Calculated properties

| crystal | symmetry | system | method | remark | result | measured |
|---|---|---|---|---|---|---|
| tetragonal Mn2Sb | P4/nmm | - | DFT (PBEsol) | not the ground state | total magnetic moment per atom 1.8 μ_B/atom | saturation moment per atom 0.627 μB (tetragonal) |
| Hf2 O6 Zr1 | No. 164 | - | DFT (PBEsol) | - | hole effective mass m_h* harmonically averaged over directions 0.703 mₑ | - |
| Ni3Cu3Sn2 | R-3m | - | SevenNet-l3i5 (machine-learned potential) | without LO-TO splitting | top zone-centre optical mode 226 cm⁻¹ | - |
| Al1 In4 N3 Sb2 | No. 8 | - | DFT (PBE) | - | average volume per atom 21 Å3/atom | - |
| NaCl-type gallium nitride | - | - | WC | without LO-TO splitting | top zone-centre optical mode 247 cm⁻¹ | GaN (F-43m): highest zone-centre phonon 552 cm⁻¹ |
| MoNbAg2Al4 | Pmm2 | -1.6% biaxial strain in the (100) plane | DFT (PBEsol) | - | average volume per atom 16 Å3/atom | - |
| La1 O8 Ta2 Y1 | No. 3 | +0.8% strain applied along the [001] axis | DFT (PBEsol) | - | average volume per atom 13 Å3/atom | - |
| Mn2 Na2 O6 Te1 | No. 12 | - | PBE+U | - | formation energy -1.9 eV/atom | - |
| Hg1 Pb4 Pd1 | No. 97 | - | optB88-vdW | - | density of states within about 0.2 eV of the Fermi energy 0.412 states/eV per atom | - |
| sodium thioantimonate | No. 217 | - | HSE06@PBE | - | calculated min. direct gap 3.131 eV | - |
| C1 Ge1 Si14 | No. 115 | - | DFT (PBEsol) | - | formation energy 0.1 eV/atom | - |
| Zn4S2SeTe | P1 | P1 order with 58% unlike pairs | Stillinger-Weber (force field) | - | B_0 85 GPa | - |